Computed values

- rhombohedral BiFe$_2$O$_6$Ti (R3), pressure: 3 GPa: PBE average volume per atom 11.6 Å^3/atom
- FeB-type titanium monosilicide (Pnma), biaxial ε$_∥$ = +1.2%, (001) plane: r2SCAN average volume per atom 15.0 Å^3/atom
- hexagonal MoN$_2$Nb (P$\bar{6}$m2), pressure: 10 GPa: r2SCAN average volume per atom 10.1 Å^3/atom
- cubic TaP (tantalum phosphide) (Fm$\bar{3}$m): RPBE average volume per atom 16.5 Å^3/atom
- L12 LaPd$_3$ (Pm$\bar{3}$m): r2SCAN average volume per atom 18.6 Å^3/atom; vs observed: volume 18.98 Å³/atom (diffraction)
- monoclinic Al$_2$GaInN$_6$Sc$_2$ (C2), C2-ordered, unlike-pair fraction 57%: PBEsol average volume per atom 10.2 Å^3/atom
- trigonal HSi$_3$ (P$\bar{3}$m1), biaxial ε$_∥$ = -1%, (0001) plane: LDA average volume per atom 17.0 Å^3/atom
- tetragonal AlAs$_4$Ga$_2$In (P$\bar{4}$m2), under uniaxial strain of -2.4% in the [100] direction: PBEsol average volume per atom 23.7 Å^3/atom
- In5Ga2N7 (R3m): PET-OMat-S (machine-learned potential) average volume per atom 14.9 Å^3/atom
- monoclinic EuGaO$_3$ (C2/m), under uniaxial strain of +1.6% in the [100] direction: PET-OMat-S (machine-learned potential) average volume per atom 14.5 Å^3/atom
- rhombohedral Al$_3$Ga$_4$InSb$_8$ (R3m), pressure: 4 GPa: CHGNet 0.3.0 (machine-learned potential) average volume per atom 28.3 Å^3/atom
- monoclinic Al$_3$CuTi$_2$ (Cm), biaxial ε$_∥$ = -0.75%, (010) plane: PBE average volume per atom 15.3 Å^3/atom
- orthorhombic Al$_3$AsP$_2$ (Imm2), under uniaxial strain of -1.5% in the [001] direction: PBEsol average volume per atom 21.1 Å^3/atom
- orthorhombic HgITe$_2$ (Pmma): PBEsol average volume per atom 32.5 Å^3/atom
- GeSe2 (P-3m1): PBE+D3(BJ) average volume per atom 22.2 Å^3/atom
- monoclinic AlGaInP$_3$ (Cm): PBE average volume per atom 22.6 Å^3/atom
- B3 zinc oxide: rigid-ion Morse (force field) average volume per atom 11.7 Å^3/atom; vs observed: ZnO (P63mc): volume 11.90 Å³/atom (293 K, diffraction)
- trigonal ordered InP$_{0.5}$As$_{0.5}$ (P3m1), biaxial ε$_∥$ = +2%, (0001) plane: GFN1-xTB (tight binding) average volume per atom 27.9 Å^3/atom
- Li2PbNAs (P4/mmm), +1% biaxial strain in the (001) plane: MACE-MPA-0 (machine-learned potential) average volume per atom 16.5 Å^3/atom
- R8 germanium (R$\bar{3}$): LDA average volume per atom 19.8 Å^3/atom; vs observed: Ge (Fd-3m): volume 22.63 Å³/atom (298 K, diffraction)
- monoclinic AlB$_2$Ga$_3$N$_6$ (Cm): LDA average volume per atom 9.1 Å^3/atom
- Zr4Al2SbP (Pm), +3% biaxial strain in the (001) plane: PBEsol average volume per atom 19.7 Å^3/atom
- monoclinic Co$_2$Fe$_6$Ni$_3$Pt (Pm), biaxial ε$_∥$ = -1.2%, (001) plane: EAM (force field) average volume per atom 11.4 Å^3/atom
- hexagonal K$_5$NaSe$_3$ (P$\bar{6}$2m): PET-MAD-S 1.6 (machine-learned potential) average volume per atom 35.5 Å^3/atom